DFT results

formula; symmetry; system; lab value; functional; remark; calculated band gap [eV]
Pt8Co4Fe; C2/m; under 8 GPa; -; r2SCAN; -; 0.0
ordered GaSe0.625S0.375; P3m1; biaxial ε∥ = +2%, (0001) plane; -; GLLB-SC; -; 1.5
InRuF6; R-3m; -; -; HSE06; not the ground state; 2.0
CuSr2Sb2O8; C2/m; with the lattice vectors of Sr2CuP2O8; -; PBEsol0; -; 3.7
Eu; P63/mmc; -; Eu (phase not stated): band gap 0 eV (metallic, no gap); MVS; -; 0.0
Ga2Si2S7; C2/m; -; -; HSE06; -; 2.1
C5H8Te3; C2/c; -; -; HSE06+D3; -; 1.6
CoRh2Sb; I4/mmm; -; -; PBEsol+SOC; -; 0.0
Fe2RuBi3O9; C2/m; -; -; PBEsol; -; 0.0
Rh2SrSiGe; I4mm; -; -; WC; -; 0.0
Kr; Fm-3m; -; Kr (solid, Fm-3m): band gap 11.7 eV (20 K, optical absorption); PBEsol; -; 7.2
RbYS2; R-3m; +3.6% shear strain between [11-20] and [0001]; RbYS2 (R-3m): band gap 4.04 eV (doped, band edge in photoluminescence excitation); HSE06@PBE; -; 3.4
C8H7ClO2Ru; P-1; biaxial ε∥ = +3%, (001) plane; -; rVV10; -; 2.5
ReSTe; F-43m; uniaxial [110] strain of -3%; -; r2SCAN; -; 0.0
wurtzite InAs; P63mc; -; InAs (wurtzite, P63mc): band gap 0.44 eV (nanostructure, 300 K, polarized photocurrent spectroscopy); r²SCAN0; -; 1.5
TlTe; I4/mcm; -; -; r2SCAN; -; 0.0
ordered In0.75Al0.25P0.5As0.5; Cmm2; -; -; QSGW; -; 1.7
C10H10Br2N2; P-1; under 4 GPa; -; EV93; -; 0.8
HfZrSnTe6; P3m1; +1.6% biaxial strain in the (11-20) plane, other dimensions held; -; r²SCAN+rVV10; -; 0.0
La2Si2O7; C2/m; with the lattice vectors of Gd2Si2O7; -; HSE12; -; 7.0
Ca2H3Br; P-3m1; +1.6% uniaxial strain along [0001]; -; TASK; -; 3.1
Hf4AlC3; P63/mmc; -; -; LAK; -; 0.0
Cu2Mg2Ba3As4; P-3m1; uniaxial [11-20] strain of +1%; -; B1WC; doubtful: the step to a band edge, which was taken from another method's bands, may not hold here; 1.0
FeAu2In; Pmmm; +1.5% uniaxial strain along [100]; -; HSE03; doubtful: it relaxed to a cell whose proportions differ from the given one's by over 8%; 0.0
PdPtCo2; P4/nmm; -; -; HSE06; -; 0.0
Hf2C; Pnma; -; -; PBEsol; -; 0.0
Ru6PdPtSi4; Pm; -; -; HSE06; -; 0.0
ordered Sn0.5Si1.5GeC; Cm; under 1.5 GPa; -; PBEsol; -; 0.0
Cu2SiSe3; Cc; +4.5% biaxial strain in the (100) plane, other dimensions held; -; HSE06; -; 1.1
Al3B4N6As; R3m; -; -; HSE06; -; 0.0
TiMnF6; R-3; -; -; HSE06; -; 4.0
FrCsNaSb; P-3m1; -; -; B1WC; -; 1.1